Calculated properties

Crystal, Space group, System, Functional, Remark, net spin moment [μB/atom], observed
GdYMn2Fe2Si4, C222, -, PBEsol+SOC, -, 1.24, -
Mg2CoPtCu4, I4/mmm, -, MS2, not the ground state, 0.21, -
L10 NiFe, P4/mmm, +1.5% uniaxial strain along [100], LDA, -, 1.46, "unstrained Fe0.5Ni0.5 (alloy, Fm-3m): saturation moment per atom 1.69 μB (experimental value quoted from Swartzendruber et al.)"
hcp Ni, -, -, vdW-DF-C09, -, 0.64, Ni (Fm-3m): saturation moment per atom 0.605 μB (absolute saturation)